Calculated properties

According to rev-vdW-DF2, TaW3Se8 [P-6m2] (-2% uniaxial strain along [11-20]) has a DOS within ~0.4 eV of E_F of 0.241 states/eV per atom, a total energy per atom referenced to zero strain of 4.718 meV/atom and a σ_uniaxial (tensile > 0) of -3.604 GPa. At the GGA-PBEsol level, Pd5Ni4 [Immm] (no spin) shows a DOS within ~0.4 eV of E_F of 2.132 states/eV per atom and a ΔE relative to the ferromagnetic (FM) start of 76.82 meV per Ni atom. At the MVS level, AgPSe [Pnma] shows a DOS within ~0.4 eV of E_F of 0.101 states/eV per atom. At the BEEF-vdW level, SrCaAgMg [Pm] shows a DOS within ~0.4 eV of E_F of 0.766 states/eV per atom. At the BEEF-vdW level, Ta6MoW4Cu [Imm2] shows a DOS within ~0.4 eV of E_F of 0.786 states/eV per atom. At the r²SCAN level, Hf5Sb4 [P63/mcm] shows a DOS within ~0.4 eV of E_F of 0.527 states/eV per atom, a G_VRH of 49.42 GPa, a VRH Young's modulus of 130.2 GPa, an elastic modulus C11 of 183.2 GPa, an elastic modulus C12 of 103.2 GPa and an elastic modulus C13 of 67.77 GPa. At the DFT-LDA level, ordered Ga2.5Al0.5NSb2 [C2] shows a DOS within ~0.4 eV of E_F of 0.186 states/eV per atom. At the r²SCAN level, L12 PuPd3 [Pm-3m] (remark: not the ground state) shows a DOS within ~0.4 eV of E_F of 1.087 states/eV per atom and a highest spin moment of any atom of 4.621 μ_B. In the lab, it shows an ordered moment of 0.8 μB (for Pu, below 24 K, by neutron diffraction). According to OFR2, RhCuF6 [Cm] has a DOS within ~0.4 eV of E_F of 0.503 states/eV per atom, a spin polarization near E_F of -45.22 % and a highest spin moment of any atom of 0.956 μ_B. At the HSE level, USbBi [P4/nmm] (+2.4% biaxial strain in the (001) plane) shows a DOS within ~0.4 eV of E_F of 0.380 states/eV per atom and a highest spin moment of any atom of 2.110 μ_B. At the optB88-vdW level, ordered Mo0.25W0.75Te2 [P-1] shows a DOS within ~0.4 eV of E_F of 0.270 states/eV per atom. According to HSE, PtRhNiAl3 [I4/mmm] has a DOS within ~0.4 eV of E_F of 0.269 states/eV per atom. According to MN15-L, Hf3VS8 [R-3m] (remark: doubtful) has a DOS within ~0.4 eV of E_F of 0.288 states/eV per atom and a highest spin moment of any atom of 1.417 μ_B. According to SOGGA, ZrTiIr4Cu2 [P4/mmm] (at 8 GPa) has a DOS within ~0.4 eV of E_F of 0.708 states/eV per atom. At the GGA-PBEsol level, MnCoNi2 [Pmmm] shows a DOS within ~0.4 eV of E_F of 1.276 states/eV per atom and a highest spin moment of any atom of 2.845 μ_B. According to r²SCAN, MoGa12 [Im-3] (remark: doubtful) has a DOS within ~0.4 eV of E_F of 0.214 states/eV per atom, a G_VRH of 56.35 GPa, a VRH Young's modulus of 138.6 GPa, an elastic modulus C11 of 153.6 GPa, an elastic modulus C12 of 51.42 GPa and an elastic modulus C44 of 60.15 GPa. According to GGA-PBEsol, ordered Ta0.5Nb0.5Pt7 [P-1] has a DOS within ~0.4 eV of E_F of 0.814 states/eV per atom. According to GGA-PBEsol, LuPdAl [Pnma] (+1.5% uniaxial strain along [001]) has a DOS within ~0.4 eV of E_F of 0.476 states/eV per atom, a total energy per atom referenced to zero strain of 1.088 meV/atom and a σ_uniaxial (tensile > 0) of 1.243 GPa. At the GGA-PBEsol level, La3Mg5ScGa6 [F222] (on the lattice of La3Y5ScGa6) shows a DOS within ~0.4 eV of E_F of 0.635 states/eV per atom. According to TASK, Ru3Pd3Al5Sn [Cmm2] (+1% biaxial strain in the (001) plane) has a DOS within ~0.4 eV of E_F of 0.204 states/eV per atom. At the GGA-PBEsol level, CoF2 [Pa-3] (spins up-up-down-down) shows a DOS within ~0.4 eV of E_F of 1.294 states/eV per atom, a highest spin moment of any atom of 2.596 μ_B and an E − E(parallel-spin start) of 37.31 meV per Co atom. Measurements on CoF2 (rutile, P42/mnm) find an ordered moment of 2.57 μB (powder, for Co, neutron diffraction). At the r²SCAN level, Ti6C5Se [C2/m] shows a DOS within ~0.4 eV of E_F of 0.300 states/eV per atom. At the HSE06+D3(BJ) level, C18H8N4Te2 [C2/m] shows a DOS within ~0.4 eV of E_F of 0.066 states/eV per atom. At the GAM level, Fe5GaIn2 [P4/mmm] (at 10 GPa) shows a DOS within ~0.4 eV of E_F of 0.842 states/eV per atom, a spin polarization near E_F of -63.21 % and a highest spin moment of any atom of 2.924 μ_B.